Simulation summary

formula; space group; system; theory; remark; result; experiment
langasite-type Ga5La3O14Zr; -; -; r2SCAN; -; net spin moment 0.0 μB per atom; -
AgGa2ITe3; Cm; -; HSE06; -; theoretical band gap 1.3 eV; -
Fe7N2Sn; P4/mmm; -; r2SCAN; -; formation energy 0.0 eV per atom; -
Mn3Ga2O8; C2/m; -; HSE06; -; "theoretical min. direct gap 3.07 eV; theoretical band gap with SOC 2.99 eV"; -
BaNaO7ScSi2; P2_1/m; -; r2SCAN; -; volume per atom 13 A^3/atom; volume 13.35 Å³/atom (diffraction)
CoO5RuSr; P2_1/c; -; r2SCAN; -; "modulus of rigidity 59 GPa; Young modulus 152 GPa"; -
AgF6Ta; R-3; -; HSE06; -; theoretical min. direct gap 5.46 eV; -
SbSiTe3; R-3; -; diffusion Monte Carlo on cohesion (with LDA's fixed nodes, against r2SCAN); -; cohesive energy correction ΔE_coh from diffusion quantum Monte Carlo 0.06 eV per atom; -
BaSrAl4O8; P21; -; r2SCAN; -; formation energy -3.3 eV per atom; -
zinc-blende AsIn; -; -; r2SCAN; -; net spin moment 0.0 μB per atom; -
Cs2GeBr6; Fm-3m; -; r2SCAN+rVV10; -; volume per atom 33 A^3/atom; -
AsKLi2; Pmmn; -; HSE06; -; theoretical min. direct gap 1.37 eV; -
wolframite-type FeO4W; -; -; r2SCAN+U; -; theoretical band gap 1.8 eV; -
BiKP2S6 (1 0 1) surface; P2_1; -; r2SCAN+rVV10; -; ionization energy 5.8 eV; -
Ga2Te6Zn3; C2; -; r2SCAN; -; bulk modulus B0 38 GPa; -
Ga2SeTe2; Imm2; -; r2SCAN+rVV10; -; formation energy -0.5 eV per atom; -
zinc-blende AsGa; -; -; r2SCAN+rVV10; -; bulk modulus B0 75 GPa; bulk modulus 75.5 GPa (zincblende, 300 K)
GaSc4Te3; P2/c; -; r2SCAN; -; formation energy -1.2 eV per atom; -
antiperovskite Ti3InC; Pm-3m; double counting: fixed, bands: r2scan, kelvin: 600; r2SCAN+DMFT at 600 K with a fixed double counting; -; relative DMFT spectral weight of the magnetic ions at the poorer gap edge (taken as 0 for no gap or a gap set by a wide band) 0.00 %; -
AuInSe2; R-3m; -; AFQMC on cohesion (with the RPA's size correction); -; "AFQMC cohesive energy 3.219 eV per atom; relative correlation contribution to the cohesive energy 49 %"; -
RhSbZr; F-43m; -; HSE06; -; theoretical min. direct gap 2.49 eV; -
Li2O3Si; Cmc2_1; -; diffusion Monte Carlo on cohesion (with LDA's fixed nodes); -; E_coh (DMC) 5.52 eV per atom; -
La2Mo4O15; P-1; no spin; r2SCAN; -; volume per atom 16 A^3/atom; -
Li2CaGeO4; I-42m; -; r2SCAN; -; "modulus of rigidity 51 GPa; Young modulus 130 GPa"; -
Mg2O4V (1 1 0) surface; I4_1/amd; -; r2SCAN; -; ionization energy 4.3 eV; -
Co2Ga4Mn (1 1 2) surface; P4/mmm; -; r2SCAN; -; electron work function 4.6 eV; -
GeMnZr; Pnma; -; the RPA on a reaction (on r2SCAN's orbitals, with some energies from r2SCAN); from its rivals; energy released by reactive uptake of N2 in the random-phase approximation 3.92 eV per molecule; -
C2FeO6Zn; R-3; -; r2SCAN+U; -; "E(lowest collinear) − E(spin spiral) 0.0 meV per magnetic atom; deviation from collinearity of the nearest mutually rotated spins in the spin spiral 0.00 degrees; spin-spiral rotation angle per unit length 0 ° per nm"; -
S3Sc2; C2/m; -; r2SCAN; -; theoretical min. direct gap 1.87 eV; S3Sc2 (Fddd): band gap 2.53 eV (powder, diffuse reflection spectroscopy)
O4ReSr; I4_1/a; -; r2SCAN+DMFT at 600 K, paramagnetic; -; "DMFT instantaneous local magnetic moment 1.644 Bohr magnetons; long-time local moment from DMFT 0.74 Bohr magnetons"; -
S; R-3; -; AFQMC on cohesion (with the RPA's size correction); -; "AFQMC cohesive energy 2.995 eV per atom; relative correlation contribution to the cohesive energy 67 %"; S (Fddd): cohesive energy 277 kJ/mol, or 2.87 eV per atom (sublimation energy)
ordered CdTe0.2Se0.8; I-4; light: lamp, lifetime: 1, gap: HSE06, bands: semilocal; AMSET (on r2SCAN's bands); -; "electron mobility in the cell 555.5 cm²/(V s); hole mobility in the cell 25.8 cm²/(V s)"; -